Simulation summary

Compound; Symmetry; Case; Method; Remark; Result; measured
AgAsO3; R3m; -; r2SCAN meta-GGA; doubtful; lattice parameter c 7.677 Å; -
SnGe2Si3N8; Pm; at 10 GPa; r2SCAN meta-GGA; -; "cell parameter a 7.635 Å; b-axis length 3.000 Å; lattice parameter c 7.790 Å; volumetric mass density 4.835 g/cm³; mean nearest-neighbor separation 1.755 Å; minimum distance from Si to its nearest neighbors 1.706 Å"; -
3C-SiC; F-43m; -1.5% uniaxial strain along [110]; Vashishta (force field); -; volume per atom 10.3 Å³ per atom; unstrained SiC (F-43m): volume 10.35 Å³/atom (diffraction)
cubic BaMoO3; -; at 4 GPa; DFT (PBE); -; mean density of states in a window of roughly ±0.2 eV centred on E_F 0.389 states/eV per atom; -
ordered InP0.875As0.125; Cm; -; r2SCAN meta-GGA; -; reciprocal of the direction-averaged inverse hole effective mass 0.150 mₑ; -
SrZrNi10; P6/mmm; -; PET-OMat-S (machine-learned potential); -; lowest q = 0 optical phonon frequency ν_opt (minus sign if imaginary) 82.38 cm⁻¹; -
InGaN2; Cm; +1.6% uniaxial strain along [100]; DFT (PBE); -; "maximum first-shell bond length around indium 2.203 Å; mean transverse normal strain -0.423 %"; -
TaWMo2C4; P-6m2; -; PET-MAD-S 1.6 (machine-learned potential); -; volume per atom 12.3 Å³ per atom; -